## scheelite calcium tungstate, Ba substitutional on Ca (Ba_Ca), Ba doping level: 12.5%
HISS results
calculated maximum gap around the Fermi energy: 6.669 eV
calculated electronic gap between occupied and empty levels: 6.669 eV

## silica in #19, Be substitutional on Si (Be_Si) (site 2 of 2), Be doping level: 6.25%
HSE06 results
calculated maximum gap around the Fermi energy: 4.996 eV
calculated electronic gap between occupied and empty levels: 1.561 eV
total magnetic moment per cell: 2 μB
maximum spin magnetic moment on a single atom: 0.404 μB
experiment: undoped SiO2 (phase not stated): band gap 9.0 eV (300 K)

## orthorhombic calcium titanate, Zn substitutional on Ca (Zn_Ca), site fraction 1/8
HSE06 results
calculated maximum gap around the Fermi energy: 4.199 eV
calculated electronic gap between occupied and empty levels: 4.199 eV
experiment: undoped CaTiO3 (orthorhombic perovskite, Pnma): band gap 3.5 eV

## Sc5InN6 in #47, neutral Sc-site vacancy (V_Sc) (site 3 of 3), 24-atom supercell
HSE06 results
calculated maximum gap around the Fermi energy: 2.091 eV
calculated electronic gap between occupied and empty levels: 0.000 eV

## scheelite-type lanthanum arsenate
HSE06 results
calculated maximum gap around the Fermi energy: 6.353 eV
calculated electronic gap between occupied and empty levels: 6.353 eV

## TiMnCoGe in F-43m
HSE06 results
calculated maximum gap around the Fermi energy: 1.211 eV
calculated electronic gap between occupied and empty levels: 1.211 eV

## BaLaAgS3 in #63
HSE06 results
calculated maximum gap around the Fermi energy: 2.693 eV
calculated electronic gap between occupied and empty levels: 2.693 eV

## Cd5HgS4Se2 in #156, neutral S-site vacancy (V_S) (site 4 of 4), 36-atom supercell
HSE06 results
calculated maximum gap around the Fermi energy: 1.432 eV
calculated electronic gap between occupied and empty levels: 1.432 eV